Computed values

r²SCAN run on FeNa3SiCO7 (P2_1/m) (remark: not the ground state) finished: volume = 12 Å³/atom
PBEsol run on SnIr2LaSb (P4/nmm) finished: volume = 21 Å³/atom
PET-OMat-S (machine-learned potential) run on B1 BiY finished: volume = 32 Å³/atom
PBEsol run on Pd2HfSr (P4/mmm) finished: volume = 21 Å³/atom
r2SCAN+D3(BJ) run on Hf3S5Te (R3) finished: volume = 24 Å³/atom
r²SCAN run on AlAg (P4/nmm) finished: volume = 17 Å³/atom; vs observed: AlAg (R-3m): volume = 17.18 Å³/atom (diffraction)
PBEsol run on IrNi (Pmmn) finished: volume = 12 Å³/atom
EAM (force field) run on Ni2Mo (P6/mmm) finished: volume = 13 Å³/atom
r2SCAN+D3(BJ) run on perovskite ScYO3 finished: volume = 12 Å³/atom
MACE-MPA-0 (machine-learned potential) run on anatase-type ZrO2 finished: volume = 15 Å³/atom; vs observed: ZrO2 (P21/c): volume = 11.73 Å³/atom (298 K, diffraction)
AM05 run on CoLa2Ba (P-3m1) finished: volume = 34 Å³/atom
Stillinger-Weber (force field) run on Zn3SSeTe (Imm2) finished: volume = 24 Å³/atom